Calculated properties

Q: What does MACE-MPA-0 (machine-learned potential) give for MoFe2Al (I4/mmm) ((001)-plane biaxial strain: +1.5%)?
A: The volume is 12.7 Å³/atom.

Task: estimate the r²SCAN result for Lu2AgTl (Fm-3m).
Answer: volume 23.8 Å³/atom

Task: estimate the GGA-PBEsol result for PbTe (lead monotelluride) (Fm-3m) (pressurized to 4 GPa).
Answer: volume 31.0 Å³/atom
Measurements on PbTe (Fm-3m) at ambient pressure find a volume of 33.60 Å³/atom (diffraction).

Q: What does PET-OMat-S (machine-learned potential) give for Zn8S4Te3Se (P3m1)?
A: The volume is 24.0 Å³/atom.

Q: What does PBE+D3(BJ) give for InVTe4 (P-6m2) (remark: doubtful)?
A: The volume is 26.3 Å³/atom.

Task: estimate the GGA-PBEsol result for ordered Si1.5Ge0.5C (Cm) (pressurized to 6 GPa).
Answer: volume 12.5 Å³/atom

Task: estimate the GGA-PBE result for ordered AlSb0.75As0.25 (P3m1).
Answer: volume 28.5 Å³/atom

Task: estimate the GGA-PBE result for Ni3Zn3Pb2 (Pmm2).
Answer: volume 17.2 Å³/atom